{"compound": "Y2Ir2Cu", "space_group": "Immm", "method": "HSE06", "E_f [eV per atom]": -0.7}
{"compound": "Ti2Mg", "space_group": "#63", "method": "r2SCAN", "remark": "without LO-TO splitting", "highest phonon wavenumber at q = 0 (without LO–TO splitting) [1/cm]": 304}
{"compound": "Bi2Te3", "space_group": "I41md", "method": "PET-OMat-S (machine-learned potential)", "remark": "without LO-TO splitting", "highest phonon wavenumber at q = 0 (without LO–TO splitting) [1/cm]": 131, "measured": "Bi2Te3 (tetradymite, R-3m): highest zone-centre phonon 134 cm⁻¹ (Raman spectroscopy)"}
{"compound": "MgZn2O3", "space_group": "#164", "method": "DD-r²SCANH", "calculated E_g [eV]": 4.7, "measured": "MgZn2O3 (alloy, P63mc): band gap 3.99 eV (film, optical transmission)"}
{"compound": "GeSi2", "space_group": "#141", "system": "under biaxial strain of +2.4% in the (001) plane", "method": "LDA", "energy difference ΔE with respect to the unstrained lattice [meV per atom]": 11.30, "⟨σ_∥⟩ (tension positive) [GPa]": 3.563}
{"compound": "ScIrCoGa", "space_group": "F-43m", "method": "r²SCAN+SOC", "DOS within ~0.2 eV of E_F [states/eV per atom]": 0.241}
{"compound": "Al3P2As", "space_group": "#44", "method": "PBEsol", "remark": "without LO-TO splitting", "highest phonon wavenumber at q = 0 (without LO–TO splitting) [1/cm]": 432}
{"compound": "zinc-blende GaAs", "system": "+2.4% axial strain in the [111] direction", "method": "LDA", "energy difference ΔE with respect to the unstrained lattice [meV per atom]": 5.335, "applied uniaxial stress (σ > 0 for tension) [GPa]": 3.167}
{"compound": "CsLiTe", "space_group": "#187", "method": "PET-OMAD-S (machine-learned potential)", "lowest Γ-point phonon frequency excluding acoustic modes (imaginary reported as negative) [1/cm]": 60.36, "average lattice thermal conductivity at 300 K [W/m·K]": 0.985, "lattice thermal conductivity κ_⊥ (normal to c) at 300 K [W/m·K]": 1.058, "lattice thermal conductivity κ_L along c at 300 K [W/m·K]": 0.841, "isotopically pure lattice thermal conductivity κ_pure at 300 K, averaged over x, y and z [W/m·K]": 1.020}
{"compound": "Rb2ZrF4Cl2", "space_group": "#12", "method": "PBEsol", "Voigt–Reuss–Hill shear modulus [GPa]": 8.35, "E_VRH [GPa]": 21.28, "ν (Hill average)": 0.275, "longitudinal acoustic velocity (polycrystalline average) [km/s]": 2.828, "polycrystalline shear wave velocity [km/s]": 1.575}
{"compound": "HfTi2V6Mn3", "space_group": "Immm", "system": "-3.6% biaxial strain in the (001) plane", "method": "r2SCAN", "DOS within ~0.4 eV of E_F [states/eV per atom]": 0.960, "energy difference ΔE with respect to the unstrained lattice [meV per atom]": 38.95, "⟨σ_∥⟩ (tension positive) [GPa]": -12.94}
{"compound": "GeSn4C", "space_group": "#8", "system": "P = 4.5 GPa", "method": "PBEsol", "lowest Γ-point phonon frequency excluding acoustic modes (imaginary reported as negative) [1/cm]": 14.18}
{"compound": "CdHg3ZnTe5", "space_group": "R3m", "method": "PBEsol", "Voigt–Reuss–Hill shear modulus [GPa]": 15.07, "E_VRH [GPa]": 40.47, "elastic stiffness c11 [GPa]": 66.21, "elastic stiffness c12 [GPa]": 32.61, "elastic stiffness c13 [GPa]": 28.82, "elastic stiffness c33 [GPa]": 73.26}
{"compound": "ordered In0.4Al0.6N", "space_group": "#160", "system": "under biaxial strain of -1% in the (0001) plane", "method": "r2SCAN", "energy difference ΔE with respect to the unstrained lattice [meV per atom]": 2.960, "⟨σ_∥⟩ (tension positive) [GPa]": -3.885}
{"compound": "Pd5Sn", "space_group": "#5", "method": "PBEsol", "remark": "doubtful: it relaxed to a cell whose proportions differ from the given one's by over 8%", "E_f [eV per atom]": -0.4}
{"compound": "In7P2As2Sb3", "space_group": "#160", "system": "-2.4% axial strain in the [0001] direction", "method": "PET-OMat-S (machine-learned potential)", "energy difference ΔE with respect to the unstrained lattice [meV per atom]": 4.378, "applied uniaxial stress (σ > 0 for tension) [GPa]": -1.825}
{"compound": "ordered NaTa0.5Nb0.5O3", "space_group": "#44", "method": "HSE06", "calculated lowest direct band-gap energy E_dir [eV]": 3.671}
{"compound": "CoIr3Sb4S4", "space_group": "R3", "method": "MS-PBEl", "effective mass of electrons [m_0]": 0.50}
{"compound": "Ag2Ga2S3Te", "space_group": "C2", "method": "GLLB-SC", "calculated lowest direct band-gap energy E_dir [eV]": 1.833}
{"compound": "GaB4As4Sb", "space_group": "Imm2", "method": "PBEsol", "elastic-constant Debye temperature T_D [K]": 519.6}
{"compound": "Sc3CoIn2", "space_group": "P4/mmm", "system": "-2.4% biaxial strain in the (110) plane", "method": "PBEsol", "lattice parameter a [Å]": 3.190, "lattice parameter c [Å]": 11.03, "theoretical density [g/cm³]": 6.267, "⟨d_NN⟩ [Å]": 2.817, "shortest Co–X distance (X in the first shell) [Å]": 2.648, "first-shell Co bond distance (max.) [Å]": 2.726}
{"compound": "CoNiZn2", "space_group": "#123", "method": "optB88-vdW", "remark": "without LO-TO splitting", "highest phonon wavenumber at q = 0 (without LO–TO splitting) [1/cm]": 272}
{"compound": "ordered Ru2Ge0.5Si0.5", "space_group": "#123", "method": "r²SCAN+rVV10", "DOS within ~0.2 eV of E_F [states/eV per atom]": 1.193}
{"compound": "YPb2", "space_group": "Cmcm", "system": "-1.5% biaxial strain in the (100) plane", "method": "HSEsol+SOC", "calculated E_g [eV]": 0.0}